Computed values

Within r2SCAN meta-GGA, orthorhombic Y2WO6 in Cmce (in the Bi2WO6 lattice) is found to have an avg. NN distance r_NN of 2.048 Å and an average of the 5 shortest interatomic distances from the Y site of 2.247 Å.

Within GFN1-xTB (tight binding), monoclinic Co2Ni2GeSi3 in Pm ((001)-plane biaxial strain: -1%) is found to have a volume of 12.8 Å3/atom.

Within DFT (PBEsol), monoclinic ordered FeS0.5Se0.5 in P21/m (uniaxial [100] strain of -3%) (remark: doubtful) is found to have a density of electronic states g(E) within roughly 0.2 eV on either side of the Fermi level of 0.432 states/eV per atom and a spin polarisation of the electronic states near the Fermi level of 25.63 %.

Within PBE0@PBE, cubic AgCl in F-43m is found to have a computed bandgap energy of 3.49 eV. Experimentally, AgCl (Fm-3m) has a band gap of 3.2 eV (298 K).

Within MACE-MPA-0 (machine-learned potential), orthorhombic ordered Ta0.5Nb0.5Mo in Cmm2 (remark: without LO-TO splitting) is found to have a highest Γ-point phonon frequency of 230 1/cm.

orthorhombic Sn3HfO8 in Cmmm (in the Sn3GeO8 lattice) was studied in DFT (PBE) (remark: without LO-TO splitting), where its highest Γ-point phonon frequency equals 806 1/cm.

monoclinic Pb2YTaS6 in C2/m was studied in DFT (PBE), where its theoretical density equals 5.904 g/cm³, its avg. NN distance r_NN equals 2.570 Å, its lattice parameter a equals 11.94 Å, its length of lattice vector b equals 7.073 Å, its length of lattice vector c equals 7.118 Å and its conventional-cell β equals 124.9 degrees.

Within PET-OMAD-S (machine-learned potential), monoclinic SnSi3C2Ge2 in Pm (sheared by +1.5% between the [001] and [010] axes) is found to have a strain energy per atom of 0.095 meV per atom and a σ_shear of 0.396 GPa.

Within MS2, monoclinic NaSb in P21/c (remark: doubtful: it includes the strain energy of another functional's geometry) is found to have an E_form of -0.34 eV atom⁻¹. Experiment gives it a formation enthalpy of -15.8 kcal/mol (monoclinic, 298 K).

trigonal Ga3As2Sb in P3m1 was studied in SevenNet-0+D3(BJ) (machine-learned potential), where its volume equals 24.6 Å3/atom.

Within DFT (PBE), TiMoRu2 in P4/mmm (+3% uniaxial strain along [001]) is found to have a density of electronic states g(E) within roughly 0.2 eV on either side of the Fermi level of 0.769 states/eV per atom, an avg. Fermi velocity v_F of 4.472 10⁵ m/s and an axial stress under uniaxial loading (tensile positive) of 5.438 GPa.

Within DFT (PBEsol), hcp Fe is found to have a density of electronic states g(E) within roughly 0.2 eV on either side of the Fermi level of 1.202 states/eV per atom and an avg. Fermi velocity v_F of 3.758 10⁵ m/s.

cubic Ru2FeTa in Fm-3m was studied in PET-OMat-S (machine-learned potential), where its Hill shear modulus equals 87.78 GPa, its VRH-averaged elastic modulus E equals 233.2 GPa, its elastic tensor component C11 equals 315.9 GPa, its elastic tensor component C12 equals 181.6 GPa, its elastic tensor component C44 equals 105.0 GPa and its Poisson's ratio (Hill) equals 0.328.

Within optB86b-vdW, cubic HfSiO4 in F-43m is found to have a computed E_g (direct) of 4.567 eV.

hübnerite (MnWO4) ((100)-plane biaxial strain: +3%) was studied in DFT (PBEsol), where its magnetization M equals 0.83 μ_B/atom.

hexagonal ZnSnN2 in P-6m2 was studied in DFT (PBEsol), where its theoretical density equals 6.877 g/cm³, its avg. NN distance r_NN equals 2.096 Å, its lattice parameter a equals 3.631 Å, its length of lattice vector c equals 4.487 Å and its average of the 5 shortest interatomic distances from the Sn site equals 2.155 Å.

Hg2ClI in I4mm (+3% uniaxial strain along [110]) was studied in rev-vdW-DF2 (remark: without LO-TO splitting), where its highest Γ-point phonon frequency equals 235 1/cm.

rhombohedral ScAlO3 in R3c was studied in AM05 (remark: doubtful), where its m_e* equals 2.71 m0.

Within DFT (PBEsol), monoclinic Ba4P2FCl in C2/m (remark: doubtful) is found to have a m_e* of 0.45 m0.

Within LAK, In2GaAlO6 in Cm (+2% biaxial strain in the (001) plane) is found to have a m_e* of 0.26 m0.

tetragonal TaNbO5 in I4mm was studied in r2SCAN+rVV10, where its computed E_g (direct) equals 1.709 eV.

Within DFT-LDA, tetragonal ordered Ga0.5Al0.5Bi in P-4m2 is found to have a lowest zone-center optical phonon frequency (negative if imaginary) of 35.84 1/cm.

β-Mn2V2O7 in C2/m was studied in r2SCAN meta-GGA (remark: doubtful), where its lattice parameter a equals 6.392 Å and its first-shell Mn bond distance (max.) equals 2.194 Å. When it is measured, a = 6.713, b = 8.725, c = 4.969 Å (beta, monoclinic, diffraction, on the paper's own axes).

Within DFT-LDA, an ultrathin sheet of MoReSe4 (uniaxially strained in-plane by +1.6%, normal to a shortest lattice vector, remaining dimensions unchanged) is found to have a density of electronic states g(E) within roughly 0.2 eV on either side of the Fermi level of 0.505 states/eV per atom.